Simulation summary

In experiments on Cd2Re2O7 (Fd-3m), the Debye temperature is 458 K. We ran r²SCAN+rVV10 on pyrochlore Cd₂Re₂O₇ and found that its speed of sound for longitudinal waves is 5.85 km s⁻¹, its transverse speed of sound is 3.18 km s⁻¹ and its θD is 460 K. We ran vdW-DF-cx on CeB6 (Pm-3m) and found that its magnetization M is 0.11 μB per atom. Experiment gives Mn7SiO12 (I41/acd) a formation enthalpy of -4261 kJ/mol (braunite, powder, 298.15 K, phase equilibrium with third-law analysis). We ran PBE0 on Mn7SiO12 (I41/acd) and found that its formation energy from the elements is -2.10 eV per atom. When ZnMn2O4 (I41/amd) is measured, a = 8.087 Å (tetragonally distorted spinel, 298 K, face-centred pseudo-cubic cell). We ran PBE0 on ZnMn2O4 (I41/amd) and found that its unit-cell parameter a is 5.699 Å and its lattice parameter c is 9.310 Å. We ran vdW-DF3-opt2 on Pb4FeSb6S14 (P21/c) and found that its formation energy from the elements is -0.40 eV per atom. We ran BLYP on Ba6BiB3S12 (P21/c) (remark: it relaxed far from the starting structure) and found that its unit-cell parameter a is 13.431 Å, its unit-cell edge length b is 21.710 Å, its lattice parameter c is 8.853 Å and its unit cell parameter beta is 102.70 deg. Measurements on K2Se (Fm-3m) find a formation enthalpy of -394 kJ/mol (298 K, thermochemical tables). When antifluorite potassium selenide (Fm-3m) is calculated with optB88-vdW, the formation energy from the elements is -1.21 eV per atom. We ran PET-OMATPES (a learned potential that was trained on r²SCAN), at its own relaxed structure and not DFT's on LaIr3 (R-3m) and found that its formation energy from the elements is -0.60 eV per atom.